Simulation summary

ordered GeSe0.375Te0.625 (#8), -1.5% biaxial strain in the (001) plane
functional: PET-OMAD-S (machine-learned potential)
volume: 24.2 Å³/atom

rock-salt caesium fluoride, at 1 GPa
functional: AM05
volume: 26.5 Å³/atom
measured: CsF (Fm-3m) at ambient pressure: volume = 27.11 Å³/atom (diffraction)

ordered Mg0.5Hg0.5Se0.5Te0.5 (#25)
functional: PBE
volume: 32.1 Å³/atom

BaCaAsI (#25)
functional: PBE
volume: 47.0 Å³/atom

tungsten mononitride (#186)
functional: PET-OMat-S (machine-learned potential)
volume: 11.9 Å³/atom
measured: WN (P-6m2): volume = 10.23 Å³/atom (diffraction)

zinc metagermanate (#8)
functional: MACE-MPA-0 (machine-learned potential)
volume: 11.4 Å³/atom

HfSi2O6 (#21)
functional: WC
volume: 17.0 Å³/atom

2H-carborundum (#186), +1.5% biaxial strain in the (0001) plane
functional: non-SCC DFTB (tight binding)
volume: 10.9 Å³/atom
measured: unstrained SiC (P63mc): volume = 10.34 Å³/atom (diffraction)

Ti2Mo2CN3 (Imm2)
functional: PBEsol
volume: 9.8 Å³/atom

Sr3ZrTi2O9 (Cmmm), -1.5% biaxial strain in the (001) plane
functional: r²SCAN
volume: 12.5 Å³/atom

ordered ScGe0.5Si0.5 (#38), +1% biaxial strain in the (001) plane
functional: PBEsol
volume: 18.4 Å³/atom

LaYAl2O6 (R32), -0.5% biaxial strain in the (0001) plane
functional: MACE-MPA-0 (machine-learned potential)
volume: 10.7 Å³/atom

CaIn2Te4 (#82)
functional: AM05
volume: 35.3 Å³/atom

Mg6N2PSb (#123), -3.6% uniaxial strain along [110]
functional: SevenNet-0 (machine-learned potential)
volume: 15.5 Å³/atom

zinc silicon nitride (#156)
functional: LDA
volume: 10.2 Å³/atom

Sr2ZrSnO6 (#87), -1% biaxial strain in the (110) plane
functional: PBE
volume: 14.0 Å³/atom